DFT results

In3GaP4 in P-43m | PBEsol | B0: 71 GPa
Be3Zn3Se3TeS2 in P31m | PBEsol | B0: 72 GPa
FeCoNi in Imm2 | EAM (force field) | B0: 155 GPa; vs lab value: FeCoNi (alloy, Fm-3m): bulk modulus 177 GPa (from single-crystal sound velocities)
ScMnNi2P2 in Pmc2_1, no. 26 | PET-OMat-S (machine-learned potential) | B0: 124 GPa